Formula; Symmetry; Case; Theory; Remark; Result; observed
SrIr2Si2; P4/nmm; (100) surface, 8.3 Å film; DFT-HSE06; doubtful: it includes the strain energy of another functional's geometry; surface energy 1.42 J m⁻²; -
triclinic Au13Cu2; P-1, #2; substitutional In impurity at the Au site (In_{Au}) (site 6 of 7), 1-in-26 replacement; PET-MAD-S 1.6 (machine-learned potential); -; substitutional energy -0.32 eV; -
orthorhombic CsHO; Pnma, #62; (010)-oriented surface, film 8.6 angstroms in thickness; WC; doubtful: it includes the strain energy of another functional's geometry; surface energy 0.29 J m⁻²; -
3R-CuGaO2; -; substitutional Re impurity at the Ga site (Re_{Ga}), 25% Re-doped; DFT-r2SCAN; doubtful: the moment doesn't fit the electron count, so bands are partly filled on this k-mesh; "calculated widest DOS gap near the Fermi level EF 0.739 eV; calculated electronic gap between occupied and empty levels 0.000 eV"; undoped CuGaO2 (R-3m): band gap = 2.55 eV (powder, optical absorption)
trigonal CoNi2Cu2; P-3m1, #164; (0001)-oriented surface, film 10.2 angstroms in thickness; DFT-HSE06; -; work function φ 4.62 eV; -
rhombohedral Ta2V3Cu; R-3m, #166; -; DFT-HSE06; -; V/N 14.5 Å³/atom; -
tetragonal HfTiPdCu; P4mm, #99; (110)-oriented surface, film 9.1 angstroms in thickness; DFT-r2SCAN; -; density of states N(E) averaged over approximately EF ± 0.2 eV 0.690 states/eV per atom; -
trigonal ordered Ta1.5Nb0.5TiC3; P3m1, #156; -; DFT-PBEsol; -; "lattice parameter a 3.112 Å; c 15.21 Å"; -